compound  symmetry  system  functional  remark  result  expt.
Sc<sub>2</sub>InGaO<sub>6</sub>  R-3  ordering with R-3 symmetry, 100% of pairs unlike  PBEsol  -  crystal density 5.396 g cm⁻³; mean nearest-neighbor separation 2.021 Å; unit-cell edge length a 5.298 Å; c 28.13 Å  -
SnGe<sub>2</sub>SiO<sub>8</sub>  Pmmm  -  r2SCAN  -  crystal density 6.026 g cm⁻³; mean nearest-neighbor separation 1.863 Å; unit-cell edge length a 5.835 Å; b-axis lattice constant 6.232 Å; c 6.367 Å  -
MnFeP<sub>2</sub>  Pmc2<sub>1</sub>  -  PBEsol  -  crystal density 6.505 g cm⁻³; mean nearest-neighbor separation 2.220 Å  -
SrCaHf2O6  Imm2  -  r2SCAN  -  crystal density 7.310 g cm⁻³; c 5.721 Å  -
MnWSb<sub>2</sub>  P-3m1  -  PBE  -  crystal density 9.704 g cm⁻³; mean nearest-neighbor separation 2.737 Å; unit-cell edge length a 4.029 Å; c 5.870 Å; avg. NN distance at the Mn site (8 neighbors) 2.776 Å  -
Ta4Co7Ag  C2/m  -  PBEsol  -  crystal density 13.46 g cm⁻³; mean nearest-neighbor separation 2.455 Å; unit-cell edge length a 8.317 Å; b-axis lattice constant 4.773 Å; c 8.214 Å; β (conventional cell) 109.7 °  -
LiBiS2  Amm2  -  PBEsol  -  crystal density 5.288 g cm⁻³; mean nearest-neighbor separation 2.583 Å; unit-cell edge length a 3.911 Å; b-axis lattice constant 3.600 Å; c 12.49 Å; avg. NN distance at the Li site (5 neighbors) 2.687 Å  -
cubic CsGeI<sub>3</sub>  -  -  PBEsol  -  crystal density 4.807 g cm⁻³; mean nearest-neighbor separation 3.179 Å; unit-cell edge length a 5.872 Å; avg. NN distance at the Ge site (6 neighbors) 2.936 Å  a = 6.05 Å (cubic perovskite, 573 K)
Sr2HfSnO6  P4/mmm  -  LDA  -  crystal density 7.125 g cm⁻³; mean nearest-neighbor separation 2.184 Å; unit-cell edge length a 4.056 Å; c 8.054 Å; avg. NN distance at the Hf site (6 neighbors) 2.026 Å  -
layered perovskite Sr<sub>2</sub>MoO<sub>4</sub>  I4/mmm  -  PBE  -  crystal density 5.551 g cm⁻³; mean nearest-neighbor separation 2.147 Å; unit-cell edge length a 3.922 Å; c 13.04 Å; avg. NN distance at the Mo site (6 neighbors) 2.017 Å  a = 3.917, c = 12.859 Å (K2NiF4 type, tetragonal, powder X-ray diffraction)
NbW  R-3m  -  PBEsol  -  crystal density 13.58 g cm⁻³; mean nearest-neighbor separation 2.743 Å; unit-cell edge length a 3.047 Å; c 12.63 Å; avg. NN distance at the W site (6 neighbors) 2.743 Å  -
Cr<sub>2</sub>MoO<sub>9</sub>  Cmmm  -  PBEsol  -  crystal density 3.569 g cm⁻³; mean nearest-neighbor separation 1.807 Å; unit-cell edge length a 6.970 Å; b-axis lattice constant 12.51 Å; c 3.671 Å; avg. NN distance at the Cr site (6 neighbors) 1.807 Å  -
AlB2-type VB2  P6/mmm  -  PBE  -  crystal density 5.094 g cm⁻³; mean nearest-neighbor separation 1.922 Å; unit-cell edge length a 2.999 Å; c 3.037 Å; avg. NN distance at the V site (12 neighbors) 2.303 Å  density 5.1 g/cm³ (hexagonal, X-ray), a = 2.998, c = 3.055 Å (C32 (AlB2 type))
CoAuCuIn  F-43m  under biaxial strain of -3.6% in the (110) plane  LDA  -  crystal density 13.45 g cm⁻³; mean nearest-neighbor separation 2.526 Å; min. In–1NN distance 2.522 Å; longest center-to-vertex distance in the In coordination polyhedron 2.666 Å  -
WReS<sub>3</sub>Se  P3m1  -  PBE+D3(BJ)  -  crystal density 8.482 g cm⁻³; mean nearest-neighbor separation 2.420 Å; unit-cell edge length a 3.175 Å; c 24.45 Å; avg. NN distance at the W site (6 neighbors) 2.439 Å  -
ZnCl<sub>2</sub>  R-3m  -  rVV10  -  crystal density 3.487 g cm⁻³; mean nearest-neighbor separation 2.498 Å; unit-cell edge length a 3.602 Å; c 17.32 Å; avg. NN distance at the Zn site (6 neighbors) 2.498 Å  ZnCl2 (phase not stated): density 2.91 g/cm³ (specific gravity)
Cd<sub>3</sub>Hg<sub>2</sub>Se<sub>5</sub>  I-4m2  -  PBEsol  -  crystal density 6.590 g cm⁻³; mean nearest-neighbor separation 2.645 Å; unit-cell edge length a 4.328 Å; c 30.48 Å; avg. NN distance at the Se site (4 neighbors) 2.647 Å  -
WReS<sub>3</sub>Te  P3m1  -  PBE+D3(BJ)  -  crystal density 8.582 g cm⁻³; mean nearest-neighbor separation 2.454 Å; unit-cell edge length a 3.294 Å; c 12.23 Å; avg. NN distance at the W site (3 neighbors) 2.419 Å  -
Al2GaN3  Pm  -  PBEsol  -  crystal density 4.258 g cm⁻³; mean nearest-neighbor separation 1.901 Å; unit-cell edge length a 5.405 Å; b-axis lattice constant 3.126 Å; c 7.650 Å; β (conventional cell) 90.13 °  -
Au2In  P63/mmc  -  PBE  -  crystal density 14.28 g cm⁻³; mean nearest-neighbor separation 2.835 Å; unit-cell edge length a 4.851 Å; c 5.806 Å; mean first-shell distance ⟨R⟩ for the Au site 3.072 Å  -
CoFePt2  P4/mmm  -  PBEsol  not the ground state  crystal density 16.09 g cm⁻³; mean nearest-neighbor separation 2.626 Å; unit-cell edge length a 3.782 Å; c 3.643 Å; avg. NN distance at the Co site (12 neighbors) 2.642 Å  -
LuAu2In  Fm-3m  +3% biaxial strain in the (001) plane  r2SCAN  -  crystal density 13.81 g cm⁻³; mean nearest-neighbor separation 2.992 Å; min. Au–1NN distance 2.992 Å; longest center-to-vertex distance in the Au coordination polyhedron 2.992 Å; (001) out-of-plane strain -4.421 %  -
Cd<sub>6</sub>S<sub>4</sub>SeTe  P3m1  -  PBEsol  -  crystal density 5.231 g cm⁻³; mean nearest-neighbor separation 2.553 Å; unit-cell edge length a 4.221 Å; c 20.77 Å; avg. NN distance at the Cd site (4 neighbors) 2.593 Å  -
GeSSe  Pc  -  PBEsol  -  crystal density 4.050 g cm⁻³; mean nearest-neighbor separation 2.285 Å; unit-cell edge length a 6.160 Å; b-axis lattice constant 8.045 Å; c 6.143 Å; β (conventional cell) 98.30 °  GeSSe (α): density 4 g/cm³
rocksalt SnTe  Fm-3m  -  PBEsol  -  crystal density 6.621 g cm⁻³; mean nearest-neighbor separation 3.138 Å; unit-cell edge length a 6.275 Å; avg. NN distance at the Sn site (6 neighbors) 3.138 Å  density 6.5 g/cm³ (cubic, 298 K), a = 6.327 Å (NaCl type, 300 K, Sn-saturated)
Sc2Ga2SbN5  I-4m2  -  PBEsol  -  crystal density 5.069 g cm⁻³; mean nearest-neighbor separation 2.053 Å; unit-cell edge length a 3.343 Å; c 24.68 Å; avg. NN distance at the Sb site (4 neighbors) 2.282 Å  -
NbHfO4  I41/a  -  PBE  -  crystal density 8.233 g cm⁻³; mean nearest-neighbor separation 2.004 Å; unit-cell edge length a 5.091 Å; c 10.44 Å; smallest separation between any niobium atom and another atom 1.978 Å  -
defect chalcopyrite CdIn2Te4  I-4  -  LDA  -  crystal density 6.063 g cm⁻³; mean nearest-neighbor separation 2.786 Å; unit-cell edge length a 6.161 Å; c 12.30 Å; avg. NN distance at the In site (4 neighbors) 2.790 Å  density 5.9 g/cm³ (defect chalcopyrite), a = 6.205, c = 12.4 Å (thiogallate)
HfZr  P-6m2  -  PBEsol  -  crystal density 10.18 g cm⁻³; mean nearest-neighbor separation 3.120 Å; unit-cell edge length a 3.171 Å; c 5.052 Å; avg. NN distance at the Zr site (12 neighbors) 3.145 Å  -
eta-Fe<sub>2</sub>C  -  ferromagnetic (001) sheets with alternating magnetization  PBEsol  -  crystal density 7.590 g cm⁻³; mean nearest-neighbor separation 1.901 Å  Fe2C (phase not stated): density 7.185 g/cm³ (X-ray)
Mg<sub>2</sub>CdZnS<sub>4</sub>  P4mm  -  PBEsol  -  crystal density 4.161 g cm⁻³; mean nearest-neighbor separation 2.552 Å; unit-cell edge length a 3.686 Å; c 10.42 Å; avg. NN distance at the S site (6 neighbors) 2.606 Å  -
spinel CdGa<sub>2</sub>O<sub>4</sub>  -  uniaxial strain ε = -1% along [110]  PBE  -  crystal density 6.313 g cm⁻³; mean nearest-neighbor separation 2.051 Å; min. Ga–1NN distance 2.031 Å; longest center-to-vertex distance in the Ga coordination polyhedron 2.047 Å; mean transverse strain ε<sub>trans</sub> 0.327 %  unstrained CdGa2O4 (spinel, Fd-3m): density 6.62 g/cm³ (X-ray density)